Simulation summary

| crystal | space group | case | theory | result | experimental value |
|---|---|---|---|---|---|
| HfZr<sub>3</sub>S<sub>8</sub> | P-42m | at a pressure of 6 GPa | HSE06@PBE | computed direct gap E<sub>g</sub>,dir 2.034 eV | - |
| CuGaS<sub>2</sub> | P3m1 | -3% (0001) biaxial strain | DFT-PBE | mean atomic volume 18.9 A^3/atom | unstrained CuGaS2 (I-42d): volume = 18.75 Å³/atom (diffraction) |